First-principles data

compound  space group  system  theory  remark  result  observed
ditantalum pentoxide (Ta2O5)  Pmmn, no. 59  -  DFT (PBE)  -  volume 14.2 Å^3/atom  Ta2O5 (Pmmm): volume = 12.73 Å³/atom (diffraction)
ZrTiSi4  Amm2, no. 38  (010) surface, 5.4 Å slab  DFT (PBE)  doubtful: it includes the strain energy of another functional's geometry  specific surface energy 2.03 J/m^2  -
trigonal tellurium  -  P at a substitutional site (P_Te), 1 out of 27  PBE+D3(BJ)  doubtful  energy of substitution 0.73 eV  -
PtSeTe  P3m1, no. 156  (11-20) surface, 9.8 Å slab  DFT (PBE)  -  work function 4.96 eV  -
Cd5S3Se2  Cm, no. 8  -  DFT (PBE)  -  unit-cell edge length a 14.15 Å; length of lattice vector b 4.266 Å; lattice parameter c 10.45 Å; β (conventional cell) 119.6 degrees  -
SbGaSe2Te  R3m, no. 160  -  DFT-LDA  -  Fermi-level density of states 0.159 states/eV per atom  -
NiAs-type titanium monoarsenide  -  (11-20) surface, 3.6 Å slab  DFT (PBEsol)  -  specific surface energy 1.11 J/m^2  -
IrRuNi2Cu4Al8  Immm, no. 71  -  SevenNet-0 (machine-learned potential)  -  volume 13.1 Å^3/atom  -
Sb2O2BrI  P4mm  -  GLLB-SC  -  directionally averaged hole effective mass (harmonic mean) 0.784 m0  -
KBiS2  R-3m  (11-20) surface, 12.3 Å film  HSE06@PBE  -  VBM depth below vacuum 4.93 eV  -
ZrSnS2Se2  P3m1, no. 156  In-for-Sn substitution (In_Sn), 1 out of 4  AM05  doubtful  calculated widest band gap in the vicinity of the Fermi level 0.500 eV  -
chalcopyrite copper indium selenide  -  (110) surface, 6.1 Å slab  PBE+D3(BJ)  doubtful: it includes the strain energy of another functional's geometry  specific surface energy 0.55 J/m^2  -
TiCu2Al  P4mm, no. 99  (110) surface, 8.3 Å slab  DFT (r2SCAN)  -  density of states within about 0.2 eV of the Fermi energy 0.821 states/eV per atom  -
IrCo2Ni  P3m1, no. 156  Fe-for-Ni substitution (Fe_Ni) (next to 6 Co and 6 Ni), 25% Fe doping  DFT (PBE)  -  density of states within about 0.4 eV of the Fermi energy 1.236 states/eV per atom; spin polarisation of the electronic states near the Fermi level -25.58 %; total spin magnetic moment of the cell 18.63 μ_B; maximum spin magnetic moment on a single atom 2.514 μ_B  -
NbW2MoSe8  P-6m2, no. 187  -  PBE+D3(BJ)  -  unit-cell edge length a 3.314 Å; lattice parameter c 25.38 Å  -
Si9Ge3N16  P1, no. 1  neutral N vacancy (V_N) (site 7 of 16), supercell of 28 atoms  DFT (PBE)  -  total spin magnetic moment of the cell 1 μ_B; maximum spin magnetic moment on a single atom 0.162 μ_B  -
SiGe  Imm2, no. 44  S-for-Ge substitution (S_Ge), 1 out of 16  RPBE  -  calculated widest band gap in the vicinity of the Fermi level 0.202 eV; calculated gap between the highest occupied and lowest unoccupied levels 0.202 eV  Si0.5Ge0.5 (alloy, amorphous): optical gap = 1.45 eV (film, hydrogenated a-Si,Ge:H, about 50 at.% Ge, glow discharge, Tauc plot)
Ta3NbS8  Cm, no. 8  neutral Ta vacancy (V_Ta) (site 1 of 2), pure-element reservoirs, 24-atom supercell  PBE+D3(BJ)  -  formation energy E_f 5.87 eV  -
cinnabar-type mercury(II) telluride  -  (10-10) surface, 17.8 Å slab  WC  doubtful: it includes the strain energy of another functional's geometry  specific surface energy 0.37 J/m^2  -
CaGa2  P63/mmc, no. 194  neutral interstitial C atom (C_i), supercell of 24 atoms  DFT (PBE)  -  maximum host-atom displacement 0.797 Å  -
Cu2PBr  R3m, no. 160  -  PET-MAD-S 1.6 (machine-learned potential)  -  volume 19.5 Å^3/atom  -
Ga5AlSb6  P3m1, no. 156  Si-for-Ga substitution (Si_Ga) (site 4 of 5), 1 out of 15  DFT (r2SCAN)  doubtful  energy of substitution 1.47 eV  -
zinc blende aluminum monophosphide  F-43m, no. 216  -  DFT (PBEsol)  -  volume 20.5 Å^3/atom  -
MgSnSiO5  Amm2, no. 38  -  rigid-ion Morse (force field)  -  maximum phonon frequency at Γ (simulation cell) 927.0 cm^-1  -